{"compound": "PbBiVO5", "space_group": "C2/m", "method": "HSE06", "calculated least direct gap [eV]": 3.93}
{"compound": "zinc-blende AlAs", "method": "HSE06", "calculated least direct gap [eV]": 2.85, "density [g/cm³]": 3.69, "energy above competing phases [meV/atom]": -615, "observed": "smallest direct gap = 3.02 eV (300 K), density = 3.76 g/cm³ (cubic, 300 K)"}
{"compound": "TiGeO4", "space_group": "Cmmm", "method": "HSE06", "calculated least direct gap [eV]": 2.91}
{"compound": "Zn4V2O9", "space_group": "P2_1", "method": "HSE06", "calculated least direct gap [eV]": 4.01}
{"compound": "ZnP", "space_group": "Pbca", "method": "HSE06", "calculated least direct gap [eV]": 1.82}
{"compound": "SnSiO4", "space_group": "P3121", "method": "HSE06", "calculated least direct gap [eV]": 4.95}
{"compound": "Cu3TaTeSe2S", "space_group": "Cm", "method": "HSE06", "calculated least direct gap [eV]": 2.75, "calculated band gap with spin-orbit coupling [eV]": 2.07}
{"compound": "RuAsTe", "space_group": "P2_1/c", "method": "HSE06", "calculated least direct gap [eV]": 1.85, "calculated band gap with spin-orbit coupling [eV]": 1.60}
{"compound": "InNbO4", "space_group": "P2/c", "method": "HSE06+D3", "calculated least direct gap [eV]": 5.10, "density [g/cm³]": 6.38, "energy above competing phases [meV/atom]": -63}
{"compound": "Rb4HfO4", "space_group": "P-1", "method": "HSE06", "calculated least direct gap [eV]": 4.17, "calculated band gap with spin-orbit coupling [eV]": 4.09}
{"compound": "RbCuHfTe3", "space_group": "Cmcm", "method": "HSE06", "calculated least direct gap [eV]": 0.38, "calculated band gap with spin-orbit coupling [eV]": 0.18, "density [g/cm³]": 6.30, "energy above competing phases [meV/atom]": 13}
{"compound": "K3AuS2", "space_group": "R-3c", "method": "HSE06", "calculated least direct gap [eV]": 3.52, "density [g/cm³]": 3.26, "energy above competing phases [meV/atom]": -60}
{"compound": "BiInS2", "space_group": "P2_1/m", "method": "HSE06", "calculated least direct gap [eV]": 0.22}
{"compound": "PdTeBr2", "space_group": "P-1", "method": "HSE06+D3", "calculated least direct gap [eV]": 1.75, "density [g/cm³]": 6.23, "energy above competing phases [meV/atom]": 5}
{"compound": "Si2S3", "space_group": "Pnma", "method": "r2SCAN+rVV10", "calculated least direct gap [eV]": 0.82}
{"compound": "CuZn2AlSe4", "space_group": "I-42m", "method": "HSE06", "calculated least direct gap [eV]": 2.19, "calculated band gap with spin-orbit coupling [eV]": 2.13, "density [g/cm³]": 4.95, "energy above competing phases [meV/atom]": 1}
{"compound": "Mg3MnTe4", "space_group": "P-43m", "method": "HSE06", "calculated least direct gap [eV]": 3.17, "calculated band gap with spin-orbit coupling [eV]": 2.99}
{"compound": "K3NbO4", "space_group": "I-42m", "method": "HSE06", "calculated least direct gap [eV]": 5.10, "calculated band gap with spin-orbit coupling [eV]": 5.06, "density [g/cm³]": 2.61, "energy above competing phases [meV/atom]": 24}
{"compound": "Mg2InPN4", "space_group": "Pmn2_1", "method": "HSE06", "calculated least direct gap [eV]": 3.26}
{"compound": "NaSi2P3", "space_group": "Cmc21", "method": "r2SCAN+rVV10", "calculated least direct gap [eV]": 1.74}
{"compound": "Sm3AlS6", "space_group": "Cmc2_1", "method": "HSE06", "remark": "4f levels left out", "calculated least direct gap [eV]": 3.04, "calculated band gap with spin-orbit coupling [eV]": 3.03}
{"compound": "Ag2CdSiSeS3", "space_group": "Pc", "method": "HSE06", "calculated least direct gap [eV]": 2.40}
{"compound": "Cu2CdGeSe3S", "space_group": "Cm", "method": "HSE06", "calculated least direct gap [eV]": 1.05, "calculated band gap with spin-orbit coupling [eV]": 1.01}
{"compound": "SrNi2V2O8", "space_group": "I41cd", "method": "r2SCAN+U", "calculated least direct gap [eV]": 3.22}
{"compound": "ScTi2O5", "space_group": "Cmcm", "method": "r²SCAN", "calculated least direct gap [eV]": 0.10}
{"compound": "AgIn3As2Te2", "space_group": "P-4m2", "method": "HSEsol", "calculated least direct gap [eV]": 0.40, "calculated band gap with spin-orbit coupling [eV]": 0.23, "density [g/cm³]": 5.91, "energy above competing phases [meV/atom]": 11}
{"compound": "Cs3Au3As2", "space_group": "R-3m", "method": "r2SCAN+rVV10", "calculated least direct gap [eV]": 1.63}
{"compound": "Ho2O2(CN2)", "space_group": "P-3m1", "method": "HSE06", "remark": "4f levels left out", "calculated least direct gap [eV]": 5.20}
{"compound": "Li2W2O7", "space_group": "P-1", "method": "HSE06", "calculated least direct gap [eV]": 5.30, "calculated band gap with spin-orbit coupling [eV]": 5.20, "density [g/cm³]": 5.98, "energy above competing phases [meV/atom]": 7, "observed": "optical gap = 4.03 eV (powder, absorption onset in UV-Vis diffuse reflectance), band gap = 4.03 eV (powder, UV-Vis diffuse reflectance)"}
{"compound": "Cu2InAlSe4", "space_group": "I-4", "method": "HSE06", "calculated least direct gap [eV]": 1.50}
{"compound": "Cu2In2SeS3", "space_group": "C2", "method": "HSE06", "calculated least direct gap [eV]": 1.09, "calculated band gap with spin-orbit coupling [eV]": 1.08, "observed": "CuInS1.5Se0.5 (alloy, I-42d): band gap = 1.3 eV (film, spray pyrolysis)"}
{"compound": "CsGaS2-mC16", "space_group": "C2/c", "method": "HSE06", "calculated least direct gap [eV]": 4.31, "calculated band gap with spin-orbit coupling [eV]": 4.30}